First-principles data

AgGaSeTe (Cc), under 6 GPa; HSEsol; calculated minimum direct band gap 1.461 eV
ordered Sn0.125Ge0.75Si0.125 (P3m1), under 1.5 GPa; GFN1-xTB (tight binding); calculated energy band gap 0.00 eV
BiNbO4 (I41/a); DFT-PBEsol; calculated minimum direct band gap 3.028 eV [experiment: BiNbO4 (P-1): optical gap 3.36 eV (at an unstated temperature, by diffuse reflectance, on a polycrystal)]
LiLuS2 (I41/amd); PET-OMat-S (machine-learned potential); bulk modulus B_0 52 GPa
SrOBr (C2/m); rVV10; atomic volume 24.7 Å³ per atom
RbK3Zn2As2H2 (Pm), -3.6% strain applied along the [001] axis; DFT-PBEsol; E_strain 2.186 meV atom⁻¹; σ (uniaxial, tension positive) -0.742 GPa
K4OBrI (I4mm); hybrid DFT (HSE06); calculated energy band gap 2.34 eV
TaSi2C3 (P3m1), -1% strain applied along the [0001] axis; DFT (r2SCAN); atomic volume 11.6 Å³ per atom
CaPtZnAl2 (I4mm); SevenNet-l3i5 (machine-learned potential); ΔE_f -0.71 eV atom⁻¹
Rb2SnH6 (Fm-3m); DFT (r2SCAN); hole effective mass m_h* harmonically averaged over directions 1.090 m0
LaSc2In3 (P4/mmm), on the lattice of LaY2In3; DFT-PBEsol; mean nearest-neighbor separation 3.215 Å; mean distance between the scandium site and the 8 closest atoms 3.160 Å
Hf2Zr2CN3 (Cmmm); DFT (r2SCAN); ΔE_f -1.76 eV atom⁻¹
FePt2Pd (P4/mmm); r²SCAN-L (remark: not the ground state); atomic volume 14.8 Å³ per atom
Pb3SnSeTe3 (P4/mmm), +2% equibiaxial strain in (001); DFT (LDA) (remark: without LO-TO splitting); ω_max(Γ) 125 cm-1
Ga5P3Sb2 (R3m), +0.8% uniaxial strain along [11-20]; DFT-PBEsol; atomic volume 23.4 Å³ per atom
ScInZn2Rh2O8 (C2/m); AM05; atomic volume 11.6 Å³ per atom
iron telluride (FeTe) (Fm-3m); MS2 (remark: not the ground state); atomic volume 19.8 Å³ per atom [experiment: FeTe (P63/mmc): volume 17.67 Å³/atom (diffraction)]
Al2Se2Te (I41md); PET-OMat-S (machine-learned potential); isotropic shear modulus μ (Hill approximation) 15.43 GPa; VRH Young's modulus 37.41 GPa; elastic stiffness constant C11 49.28 GPa; elastic stiffness constant C12 9.42 GPa; elastic stiffness constant C13 11.67 GPa; elastic stiffness constant C33 33.25 GPa
AgCu2PS4 (I-42m); DFT (r2SCAN); static dielectric constant ε_0 10.0
Fr2TlIn3Cl6 (Amm2); DFT-PBEsol (remark: doubtful: the cell and its end members may not have kept one structure); formation energy referenced to the I4/mmm phases of FrTl2Cl3 and FrIn2Cl3 -7.011 meV atom⁻¹
Pb2ZnSeTe2 (I-4m2); LAK; electron effective mass m* 0.52 m0
RhPt2Pd (P4/mmm); RPA@PBEsol (remark: doubtful: it includes the strain energy of another functional's geometry); ΔE_f -0.03 eV atom⁻¹
Ru4Al3Sn (Pmmm); hybrid DFT (HSE06); lowest zone-center optical phonon frequency (negative if imaginary) 106.0 cm-1
Au3VSe4 (P-43m), +0.75% equibiaxial strain in (110); r²SCAN+rVV10; atomic volume 26.6 Å³ per atom